Simulation summary

Q: What does hybrid DFT (HSE06) give for BiPa2S6 (P-1)?
A: The computed smallest valence-to-conduction band separation at the same k-point is 0.80 eV.

Q: What does hybrid DFT (HSE06) give for MgScCl4 (#10)?
A: The computed smallest valence-to-conduction band separation at the same k-point is 1.66 eV.

Task: estimate the r2SCAN+U result for Ca2CrOsO6 (#14).
Answer: computed smallest valence-to-conduction band separation at the same k-point 1.53 eV

Task: estimate the hybrid DFT (HSE06) result for Ag4WO5 (#63).
Answer: computed smallest valence-to-conduction band separation at the same k-point 2.13 eV, bandgap calculated with spin–orbit coupling (SOC) 2.10 eV, density ρ 5.44 g cm⁻³ and energy relative to competing phases 82 meV/atom

Q: What does r2SCAN+U+rVV10 give for epsilon-ferric oxyhydroxide (#31)?
A: The computed smallest valence-to-conduction band separation at the same k-point is 2.18 eV.

Q: What does hybrid DFT (HSE06) give for ordered Zr0.5Ti0.5O2 (#15)?
A: The computed smallest valence-to-conduction band separation at the same k-point is 4.86 eV.
In experiments on Zr0.5Ti0.5O2 (alloy, Pbcn), the band gap is 3.65 eV (diffuse reflectance at room temperature).

Q: What does hybrid DFT (HSE06) give for Rb8Ba6Lu6PdTe7O42 (#148)?
A: The computed smallest valence-to-conduction band separation at the same k-point is 1.60 eV.

Task: estimate the hybrid DFT (HSE06) result for zinc orthotellurate (#15).
Answer: computed smallest valence-to-conduction band separation at the same k-point 3.32 eV